With DFT (PBE), we obtain for CaV2O6 (space group C2/m) (remark: it relaxed far from the starting structure) an E_f of -2.63 eV per atom. Experimentally, it has a formation enthalpy of -2330 kJ/mol, or -2.683 eV/atom (298 K).
Calculations on γ-nickel orthosilicate with PBE+U yield a Ni spin moment of 1.72 μ_B. In experiments on Ni2SiO4 (Pnma), the ordered moment is 2.03 μB (for Ni, 2 K, neutron powder diffraction).
Calculations on BaLa2In2S7 (space group Pbam) with DFT (PBE) yield an a-axis length of 11.720 Å, a unit cell dimension b of 12.535 Å and a unit-cell edge length c of 4.095 Å.
Calculations on La₂S₅Zr (space group Pnma, no. 62) with DFT (PBE) yield a V/N of 22.2 Å3/atom. When it is measured, the volume is 21.71 Å³/atom (100 K, diffraction).
Calculations on fersmite (calcium metaniobate) with rVV10 yield an a-axis length of 15.089 Å, a unit cell dimension b of 5.853 Å and a unit-cell edge length c of 5.267 Å. Measurements on it find a = 14.926, b = 5.752, c = 5.204 Å (diffraction, on the paper's own axes).
Calculations on pyrope garnet Al₂Mg₃O₁₂Si₃ with r2SCAN, at 300 K with vibrations yield a V/N of 9.5 Å3/atom. Experimentally, it has a volume of 9.40 Å³/atom (diffraction).
With r2SCAN-L, we obtain for zinc-blende GaSb (space group F-43m) an E_f of -0.21 eV per atom. As measured, it has a formation enthalpy of -41.9 kJ/mol.
With HSE06, corrected for spin-orbit coupling, we obtain for CaO₁₁Ta₄ (space group P6₃22, no. 182) a calculated E_gap of 4.95 eV. Measurements on CaO11Ta4 (P6322) find a band gap of 4.4 eV (powder).
Calculations on spherocobaltite (cobalt carbonate) with vdW-DF-cx yield a V/N of 9.1 Å3/atom. As measured, it has a volume of 9.39 Å³/atom (diffraction).
With r2SCAN+rVV10, we obtain for Mo₃O₈Zn₂ (space group P6₃mc, no. 186) an E_f of -2.04 eV per atom.
With SCAN, we obtain for CsHoZnTe3 (space group Cmcm) an E_f of -1.22 eV per atom.
Calculations on CaN₂Zn₂ (space group P3̄m1, no. 164) with AM05 yield an a-axis length of 3.426 Å and a unit-cell edge length c of 5.944 Å. When it is measured, a = 3.464, c = 6.01 Å (powder X-ray diffraction).
Calculations on γ-CuBr (space group F-43m) with OFR2 yield a compression modulus of 57 GPa. Experiment gives CuBr (F-43m) a bulk modulus of 38.7 GPa.
With DFT (PBE), we obtain for gallium nitride (GaN) (remark: the highest polar mode's) a zone-center TO phonon frequency of 525 cm-1. Measurements on GaN (P63mc) find a zone-centre TO phonon of 561 cm⁻¹ (wurtzite, 298 K, E1, Raman).
With HSE06+D3, we obtain for hcp magnesium a C33 of 86.3 GPa, a C44 of 26.6 GPa and a C66 of 21.6 GPa. In experiments on it, the C33 is 61.6 GPa (hcp, single crystal, 300 K), the C44 is 16.4 GPa (hcp, single crystal) and the C66 is 16.8 GPa (hcp, single crystal).
Calculations on zincblende boron phosphide (space group F4̄3m, no. 216) with PBE0 yield a calculated E_gap of 2.63 eV. In the lab, it shows a band gap of 2.0 eV (adamantine, 300 K).
With r2SCAN+rVV10, we obtain for kieserite-type FeSO₄·H₂O a calculated E_gap of 1.33 eV.
With r2SCANh, we obtain for PdZr (space group Cmcm, no. 63) an E_f of -0.73 eV per atom. As measured, PdZr (Cm) has a formation enthalpy of -122.6 kJ/mol (high-temperature mixing calorimetry at 1400 K).
Calculations on alpha-IrV with BEEF-vdW yield a V spin moment of 0.00 μ_B.
Calculations on monoclinic arsenic tritelluride with HSE06+D3 yield a compression modulus of 40 GPa. In experiments on it, the bulk modulus is 24 GPa (powder, high-pressure X-ray diffraction).
Calculations on B27-titanium monoboride with revPBE+D3 yield a net magnetic moment μ of 0.00 Bohr magnetons per atom.
Calculations on scandium chloride (ScCl₃) (space group R3̄, no. 148) with PBE0 yield a V/N of 30.5 Å3/atom. As measured, it has a volume of 26.11 Å³/atom (293 K, diffraction).
With vdW-DF2, we obtain for C49 zirconium disilicide a V/N of 18.1 Å3/atom. Experimentally, it has a volume of 16.71 Å³/atom (diffraction).
Calculations on Re₄Si₇ (space group Cm, no. 8) with HSE06, corrected for spin-orbit coupling yield a calculated lowest direct bandgap of 0.43 eV. In the lab, ReSi1.75 (alloy, triclinic, P1) shows a smallest direct gap of 0.36 eV (298 K, optical measurements).